Simulation summary

| Compound | Symmetry | System | Method | Remark | Result | experiment |
|---|---|---|---|---|---|---|
| Bi2Ti4O11 | C2/c | - | r²SCAN+rVV10 | - | magnetic moment 0.00 μB/atom | - |
| K₂Co₂O₅ | Cmce, #64 | - | r²SCAN+U+rVV10 | - | magnetic moment 0.00 μB/atom | - |
| ZnGa₂SnP₄ | I4̄, #82 | - | r²SCANh, of the electrons alone, at long wavelengths | - | birefringence 0.002; refractive index 3.049 | - |
| ZB gallium arsenide | - | - | r²SCAN, for one domain at 0 K | - | size of the longitudinal piezoelectric coefficient d along c 0.0 pC/N | - |
| potassium carbide (K₂C₂) | I4₁/acd, #142 | - | hybrid DFT (HSE06) | - | volume 26.4 Å³/atom | volume 26.00 Å³/atom (diffraction) |
| Mg₃NiO₄ | R3̄m, #166 | - | r²SCAN+U | - | volume 9.2 Å³/atom | - |
| ZnGe₅P₂ | P4̄m2, #115 | - | DFT (r2SCAN) | - | density 4.76 g/cm³; cohesive energy 3.56 eV/atom; states at Fermi level 0.005 per eV per atom | - |
| HgBe₄TeSe₃ | P3m1, #156 | temperature: 300 | hybrid DFT (HSE06) | - | lattice thermal conductivity along c at 300 K by the Boltzmann equation in HSE06 3.72 W/(m K) | - |
| Ni₂Be₃Si(112̄0) surface | R3̄m, #166 | spin-paired calculation | DFT (r2SCAN) | - | work function 5.07 eV | - |
| HfVCo | Imma, #74 | - | a learned potential, at 300 K with vibrations, on a structure that the potential relaxed and DFT didn't | - | volume at 300 K with vibrations by a learned potential 14.99 Å³ per atom | - |
| Sc₃TaO₇ | Cm, #8 | - | DFT (r2SCAN) | - | bulk modulus 146 GPa | - |
| Ti₆O₉(BO₃)N(101̄0) surface | P6̄, #174 | - | DFT (r2SCAN) | may be polar | surface energy 1.35 J/m2 | - |